ordered In0.5Ga0.5Se, 2D slab by GGA-PBEsol → computed VBM–CBM gap 1.7 eV
YLuAl2O6 (P21/c, monoclinic) by LAK → computed VBM–CBM gap 3.7 eV
CrNbS4 (P-6m2, hexagonal), under 4 GPa by r2SCAN meta-GGA (remark: doubtful) → density of states within about 0.2 eV of the Fermi energy 0.451 states/eV per atom
B2 NiAl, +0.75% (001) biaxial strain by GGA-PBEsol → lowest optical-branch frequency at the BZ center (negative for an imaginary mode) 300.1 1/cm
LaYH6O6 (P-6, hexagonal), -1.2% (0001) biaxial strain by MS2 → atomic volume 9 Å³ per atom
PbFe2SnO6 (R3, rhombohedral) by HSE03 → computed VBM–CBM gap 2.0 eV
InGa3Al2P6 (R3, rhombohedral) by GGA-PBEsol → lowest optical-branch frequency at the BZ center (negative for an imaginary mode) 68.77 1/cm
Ga5As4Sb (Cm) by MACE-MPA-0 (machine-learned potential) → enthalpy of formation -0.3 eV per atom
ordered SnS0.2Se1.8 (P3m1, trigonal) by HSE06 hybrid DFT → computed smallest direct gap 1.397 eV
RbNiGeO4 (Pna21) by PBE+U → largest single-site spin moment (m_max) 2.110 μ_B
Ba3HfSn2O9 (Cmmm, orthorhombic) by MACE-MPA-0 (machine-learned potential) → Voigt–Reuss–Hill shear modulus 86.55 GPa, E_VRH 215.1 GPa, Voigt-Reuss-Hill Poisson ratio ν_VRH 0.243, polycrystalline longitudinal elastic wave velocity v_l 5.903 km/s, isotropic aggregate V_S 3.440 km/s, Debye temperature from elastic wave velocities 463.7 K
ordered Si0.5Ge0.5 (P3m1, trigonal), -1% [0001] uniaxial strain by Tersoff (force field) (remark: without LO-TO splitting) → highest-frequency Γ mode without LO–TO splitting 512 1/cm [expt.: Si0.5Ge0.5 (diamond-type random alloy, Fd-3m): highest zone-centre phonon = 490 cm⁻¹ (film, 300 K, Raman scattering)]